At the r2SCAN ΔSCF on r2SCAN+rVV10 geometries level, an N atom (in C9H24N3Zr; bonded to 2 C and Zr; N-C 1.45 to 1.47 Å, N-Zr 2.12 Å) of reacted Zr(NEtMe)4 (split into C9H24N3Zr (on O and Si) and C3H8N (on Si)) on dried a-SiO2 slab with a free OH coverage of 1.4 nm⁻² and strained Si exposed at the surface (adsorbate coverage of 0.69 per nm²) (remark: not checked against measurements; one small patch, and a learned potential made the glass; the surface is metastable, as it has a lower form; other products may be lower) shows a N 1s core-level shift with respect to N bound to 2 C and Zr in gaseous Zr(NEtMe)4 of -0.32 eV, an initial-state part of the N 1s shift (relative to N bonded to 2 C and Zr in gaseous Zr(NEtMe)4) of 0.39 eV and a final-state (screening) part of the N 1s shift (relative to N bonded to 2 C and Zr in gaseous Zr(NEtMe)4) of -0.71 eV. At the r2SCAN+rVV10 level, the reaction [C2H2N3]H* + MoCl5 → [C2H2N3]MoCl4* + HCl at a full inhibitor layer of 1,2,4-triazole (bound by triazole + OH* → C2H2N3* + H2O; 2.7 per nm²), less one molecule per cell, on a-Al2O3 with a surface OH coverage of 7.2 per nm² (surface cell area 1.11 nm²) (remark: an unconfirmed saddle; one patch of a glass that a learned potential made; the slab has a lower form) shows a QTAIM charge of the reacting H atom at the transition state of 0.46 e, a QTAIM charge of the reacting N atom at the transition state of -0.88 e, a QTAIM charge of the reacting Mo atom at the transition state of 2.10 e and a QTAIM charge of the reacting Cl atom at the transition state of -0.46 e. At the scalar-relativistic r2SCAN level, a pair of neutral Sr and Ba atoms in vacuum (sign convention: + for a positive Ba end, state: lowest found) shows a μ(R = 2.4 Å) of 1.72 D, a μ(R = 2.6 Å) of 3.13 D, a μ(R = 2.8 Å) of 3.91 D, a μ(R = 3 Å) of 4.39 D, a μ(R = 3.25 Å) of 4.82 D and a μ(R = 3.5 Å) of 5.13 D. At the PBE0-D3(BJ)//ωB97X-D3(BJ) level, the gas-phase dissociative electron attachment e⁻ + TaCl3(OMe) → TaCl3⁻ + OCH3 (remark: not checked against measurements; a ground state's spin is unsure) shows a reaction threshold energy from thermochemistry at 0 K of 3.01 eV. At the r2SCAN level, slip by [100] on (013) in WSi2 (I4/mmm) (between atomic planes 2.00 Å apart) shows a length of the slip vector, b of 3.211 Å. According to r2SCAN+rVV10, a shorted capacitor of polar (Pca21) HfO2 (001) between Pt(111) electrodes (8 cation planes thick, fcc Pt strained to fit the film, abrupt single-domain model, polarization counted from cubic fluorite, planes counted from the interface that the polarization points away from) (remark: not checked against measurements; the electrode is strained by up to 6.2%; an electrode reconstructed) has a layer-averaged cation Bader charge (cation layer 1) of 2.61 e, a layer-averaged cation Bader charge (cation layer 2) of 2.66 e, a layer-averaged cation Bader charge (cation layer 3) of 2.65 e, a layer-averaged cation Bader charge (cation layer 4) of 2.66 e, a layer-averaged cation Bader charge (cation layer 5) of 2.66 e and a layer-averaged cation Bader charge (cation layer 6) of 2.66 e. At the B2GP-PLYP-D3(BJ)//ωB97X-D3(BJ) level, the gas-phase dissociative electron attachment e⁻ + P(OEt)2 → P(OEt) + OEt⁻ (remark: not checked against measurements) shows a reaction threshold energy from thermochemistry at 0 K of 1.93 eV. According to B2GP-PLYP-D3(BJ)//ωB97X-D3(BJ), the gas-phase ion-pair dissociation e⁻ + C2F5COF → CF3CFCFO⁺ + F⁻ + e⁻ (parent molecule: pentafluoropropionyl fluoride) (remark: not checked against measurements) has a reaction threshold energy from thermochemistry at 0 K of 11.41 eV. At the r2SCAN level, cubic Li-Pd-Al compound Li2PdAl (F-43m) shows a lattice parameter along the a axis of 6.0675 Å. As measured, it has a = 6.033 Å (diffraction). At the one-shot HSE06 on r2SCAN+rVV10 orbitals and geometries level, a vacuum-separated Hf0.5Zr0.5O2 (-111) slab containing 5 cation layers and constructed from the monoclinic structure (space group P21/c) (layered Hf/Zr ordering, 5 adsorbed H2O per face, 44 Å² surface cell) (remark: not checked against measurements) shows a formation energy relative to monoclinic P21/c bulk and gas-phase H2O at 0 K of -136.9 meV per cation. At the transition-state theory on optB88-vdW//r2SCAN+rVV10 level, tricarbonyl(trimethylenemethane)ruthenium adsorbed on a full inhibitor layer of methanesulfonic acid (bound by MeSO3H + NH2* → CH3SO3* + NH3; 3.4 per nm²) on amorphous Si3N4 with 4.3 NH2 and 4.3 NH per nm² (1.16 nm² cell) (remark: not checked against measurements; one patch of a glass that a learned potential made; the slab has a lower form; with estimated vibrations) shows an Arrhenius E_des for intact molecular desorption at 250 °C of 0.70 eV, a log10 of the rate coefficient for molecular desorption in s⁻¹ at 150 °C of 9.2, a log10 of the rate coefficient for molecular desorption in s⁻¹ at 250 °C of 10.9 and a log10 of the rate coefficient for molecular desorption in s⁻¹ at 350 °C of 11.9. According to rev-vdW-DF2, an adlayer of atomic O on Ni/Si-terminated NiSi(010) (axes b < a < c) (1.16 nm² cell) (remark: the surface itself rearranges) has a work function for an areal density of 6.9 adsorbates per nm² of 5.50 eV, a mean Bader charge per adsorbate at 6.9 per nm² of -1.54 e, a work function for an areal density of 10.4 adsorbates per nm² of 6.08 eV, a mean Bader charge per adsorbate at 10.4 per nm² of -1.50 e, a work function for an areal density of 11.3 adsorbates per nm² of 6.23 eV and a mean Bader charge per adsorbate at 11.3 per nm² of -1.49 e. At the ωB97M-V/SMD//B3LYP-D4 with 12 explicit outer waters and a learned potential's vibrations level, the aqueous conversion of [Bi(C2H8NO)(OH)(H2O)5]³⁺ (pentagonal bipyramidal, singlet, ligand bound by 1 alcohol OH, protonated at amine N and coordinated alcohol O) to [Bi(C2H7NO)(H2O)6]³⁺ (dodecahedral, singlet, ligand bound by 1 alcohol OH and 1 amine N, protonated at coordinated alcohol O) (balanced by liquid water; ligand, in any protonation state: ethanolamine) (remark: not checked against measurements; unsure by about 10 kJ/mol) shows a standard free energy change ΔG° at 25 °C of 6.0 kJ mol⁻¹. At the scalar-relativistic PBE0 level, a pair of neutral Ti and La atoms in vacuum (lowest-energy electronic solution found, head-on encounter, energy as ECM) (remark: not checked against measurements) shows a distance of closest approach at 1000 eV of 0.610 Å and a distance of closest approach at 3000 eV of 0.4336 Å. According to HISS, substitutional Al on an In site with added H near the amorphous HfO2/amorphous In2O3 interface (in the amorphous In2O3, 3.0 Å away from interface 1) (remark: one site in one model; a metastable level in HSE06; the same calculation in HSE06 missed its lab check) has a (+2/+1) charge transition level above the VBM of amorphous In2O3 of 1.19 eV. At the r2SCAN level, S on Ge's site in diamond-cubic Ge (Fd-3m) (neutral) (remark: rough, as its electronic state depends on the k-points) shows a shortest S–Ge interatomic distance of 2.49 Å and a sulfur–germanium separation for the 2nd through 4th closest neighboring germanium atoms of 2.55 Å.